Simulation summary

- orthorhombic Ga3Al3NAs5 (Pmm2), under biaxial strain of -1.6% in the (001) plane: PBE (remark: doubtful) CBM effective mass 0.07 mₑ
- trigonal Nb2C (P-3m1), +1.5% uniaxial strain parallel to [11-20]: PBE average transverse strain -0.588 %
- Pr2O3 (P-3m1), +1% uniaxial strain along [0001]: SevenNet-0 (machine-learned potential) strain energy per atom 0.478 meV atom⁻¹, σ_uniaxial (tensile > 0) 0.917 GPa
- tetragonal Be2RuPt (P4/mmm): PBE enthalpy of formation -0.48 eV atom⁻¹
- trigonal NaYMn3O8 (P3m1): PBE+U lattice constant a 5.805 Å, length of lattice vector c 5.230 Å
- monoclinic Pb2Si2Se3Te3 (Cm): rVV10 enthalpy of formation -0.12 eV atom⁻¹
- orthorhombic ZrNbGe2 (Immm): MACE-MPA-0 (machine-learned potential) polycrystalline shear modulus in the Voigt-Reuss-Hill approximation 43.48 GPa, Young's modulus (Voigt–Reuss–Hill average) 118.9 GPa, frequency of the highest optical mode at Γ in the computed cell 245.2 cm-1
- alpha-Sn: PBE+SOC mean atomic volume 37.3 Å3/atom [measured: volume = 34.19 Å³/atom (diffraction)]
- orthorhombic B4AlP4As (Imm2): GFN1-xTB (tight binding) lowest q = 0 optical phonon frequency ν_opt (minus sign if imaginary) 36.64 cm-1
- tetragonal LiInO2 (P4/nmm), under biaxial strain of +0.75% in the (001) plane: PBE+D3(BJ) (remark: doubtful) static εr 71.8
- rock salt KI: PBEsol mean atomic volume 43.0 Å3/atom [measured: volume = 43.78 Å³/atom (diffraction)]
- InGa2PAs2 (P3m1), -3.6% uniaxial strain along [1-100]: r2SCAN+D3(BJ) strain energy per atom 10.58 meV atom⁻¹, σ_uniaxial (tensile > 0) -3.961 GPa